{"formula": "Sc2AsSe", "sg": "I41/amd, #141", "xc": "r²SCAN", "lowest of the three principal plasma energies [eV]": 3.62, "intermediate principal plasma energy normalized to the largest": 1, "solar absorptivity of a planar surface [%]": 58, "daylight transmittance at a film thickness of 10 nm [%]": 53, "−Re(ε)/Im(ε) at a wavelength of 633 nm": 0.00, "reflectance R at λ = 633 nm [%]": 26}
{"formula": "trirutile Cr2TeO6", "xc": "the spin-polarised Bethe-Salpeter equation (on G0W0's levels from HSE06)", "BSE energy of the first d-d exciton [eV]": 1.94}
{"formula": "MgMnTe2", "sg": "P-4m2", "case": "temperature: 300", "xc": "Boltzmann equation in PET-OMat, on a structure that the potential relaxed and DFT didn't", "remark": "without scattering by spins", "MLIP-based phonon thermal conductivity in the b direction at 300 K from Boltzmann transport theory [W/m-K]": 10.56, "phonon thermal conductivity along the c axis at 300 K from the BTE with an ML potential [W/m-K]": 10.35}
{"formula": "PbSnTeSe", "sg": "R3m", "xc": "r²SCAN+rVV10", "net magnetization [μB/atom]": 0.00}
{"formula": "VNa3OS3", "sg": "Pnma, #62", "xc": "HSE", "computed lowest direct bandgap [eV]": 2.97}
{"formula": "bismuth niobate", "sg": "Pnna, #52", "case": "temperature: 300", "xc": "Boltzmann equation in PBEsol", "directionally averaged lattice thermal conductivity κl at 300 K from the phonon BTE with PBEsol force constants [W/m-K]": 2.38, "PBEsol Boltzmann-transport lattice thermal conductivity κl along the lowest-κ direction at 300 K [W/m-K]": 2.02, "max/min anisotropy ratio of κ_lat at 300 K from Boltzmann transport calculations using the PBEsol functional": 1.43, "average phonon linewidth-to-frequency ratio at 300 K from the Boltzmann transport equation with PBEsol [%]": 3.55, "fraction of lattice thermal conductivity due to wave-like tunneling at 300 K from the Boltzmann transport equation with PBEsol [%]": 21.37}
{"formula": "sodium germanate", "sg": "Cmc21, #36", "xc": "HSE", "κph(300 K) along a from HSE06 Boltzmann transport calculations [W/m-K]": 4.06, "κph,b (300 K, HSE06 BTE) [W/m-K]": 4.23, "lattice thermal conductivity along the c axis at 300 K (BTE, HSE06) [W/m-K]": 5.16, "mean free path above which phonons carry half of the heat at 300 K (Boltzmann transport, HSE06) [nm]": 23.4, "directionally averaged lattice thermal conductivity κL of the isotopically pure crystal at 300 K from the HSE06 phonon BTE [W/m-K]": 4.51, "proportion of heat-carrying phonon scattering due to 4-phonon interactions at 300 K (Peierls-Boltzmann equation, HSE06 hybrid functional) [%]": 11.5}
{"formula": "CoCu2Sr2O2Se2", "sg": "I4/mmm, #139", "experiment": "volume 16.72 Å³/atom (298 K, diffraction)", "xc": "r²SCAN+rVV10", "average volume per atom [Å³/atom]": 16.3}
{"formula": "chalcopyrite cadmium germanium phosphide", "experiment": "band gap 1.8 eV", "xc": "HSE", "computed bandgap [eV]": 1.68}
{"formula": "CaF2-type nickel disilicide", "experiment": "linear thermal expansion coefficient 12.06 10⁻⁶/K", "xc": "r²SCAN", "direction-averaged CLTE at 300 K (full QHA with r2SCAN) [×10⁻⁶ K⁻¹]": 10.3, "percentage of the positive CTE contribution offset by negative-Grüneisen modes at 300 K (r2SCAN) [%]": 0.00}
{"formula": "ZnMg2O3", "sg": "P-3m1, #164", "xc": "r²SCAN", "maximum directional lattice thermal conductivity at 300 K from the Boltzmann transport equation with r2SCAN [W/m-K]": 14.30}
{"formula": "Ge2Te", "sg": "Cmcm", "xc": "r²SCAN+D4", "sliding barrier ΔE_slide [meV/Å²]": 6.45, "sliding barrier ΔE_slide (larger value if there are two inequivalent gaps) [meV/Å²]": 6.45}
{"formula": "GaCo4Fe", "sg": "P3m1, #156", "case": "double counting: fixed, bands: r2scan, kelvin: 600", "xc": "r²SCAN+DMFT at 600 K with a fixed double counting", "relative resistivity variation (assumed scattering rate 1/τ → 0.1/τ) [%]": 5, "DMFT power factor in the paramagnetic state at 600 K [μW/(cm K²)]": 0.0, "electronic contribution to the thermal conductivity of the paramagnetic phase at 600 K (DMFT) [W/m-K]": 11.2}
{"formula": "CuAu-ordered copper indium sulfide", "sg": "P-4m2, #115", "experiment": "CuInS2 (I-42d): bulk modulus 75 GPa", "xc": "r²SCAN, Reuss's bound at 300 K", "bulk modulus (Reuss bound) at 300 K calculated with r²SCAN [GPa]": 71.2}
{"formula": "thallium(I) orthovanadate", "sg": "Imm2, #44", "xc": "r²SCAN", "ρ [g/cm³]": 7.68, "cohesive energy (E_coh) [eV per atom]": 4.46}
{"formula": "YCsP4O12", "sg": "C2/c, #15", "xc": "r²SCAN+rVV10", "average volume per atom [Å³/atom]": 13.5}